DFT results

crystal; space group; case; method; remark; result; lab value
CoTi2; I4/mmm; at 4 GPa; HISS; -; calculated band gap 0.00 eV; CoTi2 (Fd-3m) at ambient pressure: band gap = 0 eV (a metal, no gap)
TaRuIrRh; Pmmm; -; LAK; -; atomic volume 15.1 A^3/atom; -
ordered WSi0.5Ge0.5; Cmmm; -; HSE12; -; calculated band gap 0.00 eV; -
Sr3Ca5N4F4; Cm; -; r2SCAN meta-GGA; -; electron band mass 0.41 m₀; -
In3CuCo; P3m1; -; SCAN; doubtful: it includes the strain energy of another functional's geometry; ΔHf -0.01 eV/atom; -
GaAgTe2; I-42d; -; PET-OMAD-S (machine-learned potential); -; highest Γ-point phonon frequency of the simulation cell 198.8 1/cm; -
Ag2AuNi; R3m; -; SOGGA; doubtful: it includes the strain energy of another functional's geometry; ΔHf 0.11 eV/atom; -
SnCu4Ag; F-43m; -; DFT (PBEsol); -; ΔHf 0.01 eV/atom; -
InGa3Al4P8; R3m; -; PET-OMat-S (machine-learned potential); -; "minimum optical phonon frequency ω_min at the Γ point (imaginary modes negative) 37.91 1/cm; directionally averaged lattice thermal conductivity κL at 300 K 28.27 W/mK; lattice contribution to the thermal conductivity normal to the c axis at 300 K 34.44 W/mK; lattice contribution to the c-axis thermal conductivity at 300 K 15.94 W/mK; lattice thermal conductivity (κxx + κyy + κzz)/3 at 300 K with one isotope per element 28.67 W/mK"; -
Mg2GeZn2O5; R3m; -; HSEsol+SOC; -; calculated band gap 1.20 eV; -
ZnBaSi3; I-4m2; -; PET-MAD-S 1.6 (machine-learned potential); -; atomic volume 20.3 A^3/atom; -
V3HfC4; Pmm2; -; vdW-DF-C09; -; atomic volume 12.2 A^3/atom; -
Cu4Sc2Mg2B; I4/mmm; -; r2SCAN+SOC; -; ΔHf -0.04 eV/atom; -
GeSb2Se4; R-3m; -2.25% uniaxial strain along [0001], other dimensions held; DFT-LDA; -; minimum optical phonon frequency ω_min at the Γ point (imaginary modes negative) 48.00 1/cm; -
SnPbGe2Te6; P312; +1% biaxial strain in the (0001) plane, other dimensions held; rVV10; -; calculated band gap 0.00 eV; -
AlPd2LaMg; I-4m2; -; r2SCAN meta-GGA; -; atomic volume 20.6 A^3/atom; -
Sn2CdPb2S5; R-3m; +1.5% equibiaxial strain in (0001); r2SCAN meta-GGA; -; calculated lowest direct bandgap 0.466 eV; -
sinoite (Si2N2O); -; -; HSE06 hybrid DFT; -; calculated band gap 6.61 eV; -
MgAs2O6; P-31m; -2.4% uniaxial strain along [11-20], other dimensions held; HSE06 hybrid DFT; doubtful: two programs disagree under PBEsol; strain energy Es 7.252 meV atom⁻¹; -
ordered MgS0.5Se0.25Te0.25; I-42m; -; DFT (PBEsol); doubtful; hole eff. mass (directional harmonic avg.) 0.846 m₀; -
TaAgPd; Ama2; -; r2SCAN meta-GGA; doubtful: the reference from which the result counts may be unsound; TaPd2–TaAg2 mixing energy (Cmcm endmembers as reference) -16.05 meV atom⁻¹; -
Al3NiCa3Si2; P-62m; -; MACE-MPA-0 (machine-learned potential); -; atomic volume 19.4 A^3/atom; -
PdSrP; I4_1md; -; HSE06 hybrid DFT; -; atomic volume 21.6 A^3/atom; -
Sr4N2HI; R-3m; -; optB88-vdW; -; atomic volume 23.6 A^3/atom; -